| Formula | Space group | Case | Functional | Remark | Calculated E_gap [eV] | experiment |
|---|---|---|---|---|---|---|
| trigonal PtSe₆SnTi | P3m1 | - | HSE06+D3(BJ) | doubtful | 0.36 | - |
| trigonal Cd₂S₃Sn | P-3m1 | - | WC | - | 0.00 | - |
| tetragonal PdPtSi₂ | P4mm | uniaxial strain ε = +1% along [100] | DFT-HSE06 | - | 0.00 | - |
| Ir4As4TeS3 | R3 | - | DFT-HSE06 | - | 1.99 | - |
| monoclinic C₃H₉ClSn | P2₁/m | under 2 GPa | r²SCAN+D3(BJ) | - | 5.27 | - |
| cubic CoCu₄Nb | F-43m | lattice parameters set to NbIrCu₄ values | BLYP | - | 0.00 | - |
| alpha-MoNiO₄ | - | - | GW (G0W0 from r²SCAN) | - | 4.14 | band gap 2.35 eV (monoclinic alpha-MoNiO4, powder, UV-Vis absorption) |
| Ti2Co5NiAl4 | I4/mmm | +1.5% uniaxial strain along [001] | DFT-HSE06 | - | 0.00 | - |
| trigonal Ba₂PbTe₃ | P-3m1 | -1% biaxial strain parallel to (0001) | PBE0-1/3 | - | 3.39 | - |
| V5Pb | Cmmm | - | DFT-HSE06 | - | 0.00 | - |
| Ta5W4Ni | P4/mmm | - | DFT-PBEsol | - | 0.00 | - |
| BaSiBr6 | Fm-3m | - | RS-DDH | - | 4.07 | - |
| tetragonal Bi₄Ca₄CsK₂Rb | I4mm | - | DFT-PBEsol | - | 0.97 | - |
| Ba2NiN2 | I4/mmm | - | DFT-PBEsol | - | 0.00 | - |
| tetragonal CuMoNb₂ | P4/mmm | - | DFT-HSE06 | - | 0.00 | - |
| orthorhombic EuI₂ | Pnma | - | DFT-HSE06 | - | 3.47 | - |
| hexagonal N₈Pb₃Si₃ | P-6 | +0.8% biaxial strain parallel to (0001) | DFT-HSE06 | - | 1.22 | - |
| tetragonal Nb₂PtV | P4₂/mmc | non-spin-polarized | DFT-PBEsol | - | 0.00 | - |
| triclinic F₆FeGe₂ | P-1 | -3% (001) biaxial strain, out-of-plane dimension fixed | vdW-DF-C09 | doubtful: the gap is so narrow that the bands may be crossed or inverted | 0.06 | - |
| monoclinic AgLaSrZn | Pm | Pm ordered phase, 50% dissimilar pairs | DFT-HSE06 | - | 0.00 | - |
| monoclinic Hg₂S₃Sn₂Te | Cm | - | DFT-HSE06 | - | 0.00 | - |
| orthorhombic CH₃Cl₃Sn | Pnma | under 3 GPa | r²SCAN0 | - | 6.14 | - |
| monoclinic AgAlMgSe₃ | Cm | Cm ordered phase, 57% dissimilar pairs | B1WC | - | 1.25 | - |
| Co3GaGe2 | P6/mmm | - | DFT-HSE06 | - | 0.00 | - |
| rhombohedral As₂B₄InP₃ | R3m | - | vdW-DF2 | - | 0.00 | - |
| L21 AlCu₂Ti | - | +2.4% biaxial strain parallel to (111) | DFT-HSE06 | - | 0.00 | - |
| 2H-Te₂W | P6₃/mmc | under 4 GPa | DD-RSH-CAM | - | 0.94 | Te2W (1T' monolayer, Pmn21): band gap 0.06 eV (monolayer, film, doped, ARPES) |
| L21 AlFe₂V | - | +0.5% biaxial strain parallel to (001) | AM05 | - | 0.00 | - |
| Li2MoTe4 | I-42m | - | GW (G0W0 from r²SCAN) | - | 1.08 | - |
| Pt10FeNi | P2/m | - | mBEEF | not the ground state | 0.00 | - |
| ZrTaNbMoS8 | Pmm2 | - | DFT-PBEsol | - | 0.00 | - |
| rhombohedral O₁₂OsP₆ | R-3 | - | HSE06+D3(BJ) | - | 0.00 | - |